{"compound": "AuZn2In", "space_group": "Pmmn, No. 59", "method": "r2SCAN+rVV10", "average volume per atom [Å^3/atom]": 18}
{"compound": "RuTeS", "space_group": "P21, No. 4", "method": "r2SCAN+rVV10", "average volume per atom [Å^3/atom]": 19}
{"compound": "Ra6Bi2O11", "space_group": "C2/c, No. 15", "method": "r²SCAN", "average volume per atom [Å^3/atom]": 20}
{"compound": "Pt3Se2", "space_group": "P-3m1, No. 164", "method": "r2SCAN+rVV10", "average volume per atom [Å^3/atom]": 26}
{"compound": "GaBO3", "space_group": "C2/m", "method": "r²SCAN", "average volume per atom [Å^3/atom]": 8, "expt.": "GaBO3 (R-3c): volume = 8.53 Å³/atom (100 K, diffraction)"}
{"compound": "CrCoIrPdPtZn3", "space_group": "Pmma, No. 51", "method": "r²SCAN", "average volume per atom [Å^3/atom]": 13}
{"compound": "BaCo4Pt2", "space_group": "P-3", "method": "r²SCAN", "average volume per atom [Å^3/atom]": 17}
{"compound": "V4O9(OH)", "space_group": "Aem2", "method": "r2SCAN+U", "average volume per atom [Å^3/atom]": 12}
{"compound": "Ba3RuO5", "space_group": "P4/mmm", "system": "no spin", "method": "r²SCAN", "average volume per atom [Å^3/atom]": 16}
{"compound": "Sn2GeAs4", "space_group": "I-4, No. 82", "method": "r2SCAN+rVV10", "average volume per atom [Å^3/atom]": 26}
{"compound": "CuAgBi", "space_group": "P63/mmc", "method": "r2SCAN+rVV10", "average volume per atom [Å^3/atom]": 19}
{"compound": "NiCoScF7", "space_group": "Cc, No. 9", "method": "r2SCAN+U", "average volume per atom [Å^3/atom]": 12}
{"compound": "InZrSbO6", "space_group": "P21/c, No. 14", "method": "r2SCAN+rVV10", "average volume per atom [Å^3/atom]": 12}
{"compound": "Rb3S2F", "space_group": "P63/m", "method": "r2SCAN+rVV10", "average volume per atom [Å^3/atom]": 29}
{"compound": "SiTe2", "space_group": "P21/c, No. 14", "system": "NM calculation", "method": "r2SCAN+rVV10", "average volume per atom [Å^3/atom]": 34}
{"compound": "TiIn2Sn", "space_group": "P2/m, No. 10", "method": "r²SCAN", "average volume per atom [Å^3/atom]": 23}